rigid-ion Morse (force field) gives SiO2 in Pna21 (remark: doubtful) a V/N of 15.1 Å^3/atom. Experiment gives SiO2 (P3221) a volume of 12.57 Å³/atom (diffraction). PBEsol gives Ni$_{3}$PdSi$_{2}$ in P4mm a V/N of 11.8 Å^3/atom. LDA predicts that NiAu3 in I4/mmm has a V/N of 15.0 Å^3/atom. r2SCAN gives PbPdTi in F-43m a V/N of 20.6 Å^3/atom. MS1 gives CNTaW in P-6m2 a V/N of 10.6 Å^3/atom. PET-OMat-S (machine-learned potential) predicts that Mg2ZnO3 in Immm (-0.8% uniaxial strain along [001]) has a V/N of 9.8 Å^3/atom. r2SCAN predicts that CoNi$_{7}$ in Fm-3m has a V/N of 10.6 Å^3/atom. LDA predicts that Ca$_{2}$Cd$_{3}$MgSb$_{4}$ in Cm has a V/N of 26.6 Å^3/atom. LDA predicts that GeIrSr$_{2}$ in R3m has a V/N of 31.1 Å^3/atom. PBEsol predicts that H$_{2}$SSr$_{2}$ in I4/mmm has a V/N of 18.3 Å^3/atom. r2SCAN gives Pb$_{3}$SSe$_{2}$TeZn in Amm2 a V/N of 30.0 Å^3/atom. HSE06 predicts that Gd3AlC in Pm-3m (-3.6% biaxial strain in the (001) plane) has a V/N of 23.0 Å^3/atom. HSE12 predicts that HNaS in P2$_{1}$/m has a V/N of 17.2 Å^3/atom. PET-OMat-S (machine-learned potential) gives Cs5CuSb2 in R-3m a V/N of 46.1 Å^3/atom. PBEsol predicts that B$_{8}$InTa$_{3}$ in P6/mmm has a V/N of 10.1 Å^3/atom. HSE06 predicts that BCaPt$_{3}$ in P4mm has a V/N of 15.6 Å^3/atom. HSE12 predicts that Ti2AlSi in P4/mmm has a V/N of 14.9 Å^3/atom. PET-OMAD-S (machine-learned potential) predicts that AsHgP in P3m1 has a V/N of 22.7 Å^3/atom. optPBE-vdW predicts that Ge$_{2}$Pb in I4$_{1}$/amd has a V/N of 30.5 Å^3/atom. r2SCAN predicts that Co$_{4}$Si$_{7}$Sn in P-43m has a V/N of 13.4 Å^3/atom. PBEsol gives marcasite-type FeSe2 in Pnnm (+1% biaxial strain in the (010) plane) a V/N of 16.2 Å^3/atom. Experimentally, unstrained FeSe2 (Pnnm) has a volume of 16.61 Å³/atom (diffraction). PET-MAD-S 1.6 (machine-learned potential) gives CRb in P-62m a V/N of 27.5 Å^3/atom. SevenNet-l3i5 (machine-learned potential) gives SrMg2Pt in R3m a V/N of 26.6 Å^3/atom. r2SCAN gives CaClO in C2/m a V/N of 20.3 Å^3/atom.